We ran AM05 on the (010) surface of WP2 in Cmc21 (5.6 Å film) and found that its WF is 5.1 eV.

We ran HSE06@PBE on a nanosheet of 2H β-gallium selenide (1L) and found that its computed E_g^dir is 2.937 eV. As measured, bulk GaSe (P63/mmc) has a smallest direct gap of 1.97 eV (powder, diffuse reflectance).

When ordered Sc₀.₃₇₅In₀.₁₂₅Ga₀.₅N in P1 is calculated with PET-MAD-S 1.6 (machine-learned potential), the transverse sound velocity v_t of the polycrystalline aggregate is 3.550 km/s and the θ_D from the mean sound velocity is 503.6 K.

When the (110) surface of RuPdZnPb in P4mm (9.1 Å film) is calculated with PBEsol, the surface energy σ is 1.0 J/m2.

We ran PET-OMat-S (machine-learned potential) on ZrSnS₄ in P2/m (remark: doubtful: it includes the strain energy of another functional's geometry) and found that its formation energy from the elements is -0.9 eV atom⁻¹.

We ran PBE on a (112̄0) slab of Mo₃CrN₄ in P6̄m2 (slab thickness = 4.2 Å) (remark: doubtful) and found that its mean NN distance is 2.020 Å, its distance between the top and bottom atomic planes of the slab is 2.759 Å and its shortest nearest-neighbor distance is 1.900 Å.

When the (001) surface of YNbO4 in P2/c (5.3 Å film) is calculated with HSE06@PBE, the electron affinity is 2.5 eV.

We ran PBE on ZnCdIn4O8 in F-43m (remark: doubtful) and found that its orientationally averaged effective hole mass (harmonic average) is 2.964 m0.

When a (110) slab of NiCuAl₂ in P4/mmm (slab thickness = 10.2 Å) is calculated with PBEsol, the surface energy σ is 1.5 J/m2.

When a (0001) slab of hexagonal diamond tin (H-passivated thin film, t = 3.8 Å) is calculated with PBEsol, the distance between the slab's top and bottom atomic planes, not counting H is 0.841 Å and the shortest distance between non-H atoms is 2.788 Å.

We ran PBEsol+D3 on a nanosheet of magnesium indium selenide (MgIn₂Se₄) in R3̄m (1L) and found that its conduction-band effective mass is 0.16 m0.

When a neutral Pt vacancy (site 1 of 5) in Pt5S4Se6 in P1 (30-atom cell, from the pure elements) is calculated with PBE+D3(BJ), the E_f is 3.0 eV.

We ran optB88-vdW on Ti2Si3Ge in C2 and found that its computed E_gap is 0.0 eV.

We ran r2SCAN+D3(BJ) on a nanosheet of SnSSe in P2₁/m (1L) and found that its energy of cleavage is 0.3 J/m2.

When a (100) slab of In₂GaAs₃ in I4̄m2 (slab thickness = 6.3 Å) is calculated with PBEsol, the electron affinity is 4.7 eV.

When the point defect Bi_Sb in CuMnSb in I4̄m2 (sublattice concentration 1/8) is calculated with PBEsol, the a-axis lattice constant is 4.254 Å, the cell parameter along the c axis is 5.974 Å, the average bond length at the dopant site (4 nearest neighbors) is 2.648 Å and the volumetric strain based on volume per atom is 1.123 %.